Simulation summary

formula & symmetry & system & lab value & method & V/N [Å^3/atom] \\
\hline
ZrNbF6 & Fm-3m, no. 225 & (001) in-plane biaxial strain of +3% & - & GGA-PBEsol & 18.5 \\
Al2NP & Pmn21 & - & - & GGA-PBEsol & 14.6 \\
39R-SiC & - & (11-20) in-plane biaxial strain of +1.5% & unstrained SiC (P3m1): volume 10.34 Å³/atom (diffraction) & GGA-PBEsol & 10.6 \\
NbN & Fm-3m & - & volume 10.52 Å³/atom (diffraction) & GGA-PBEsol & 10.5 \\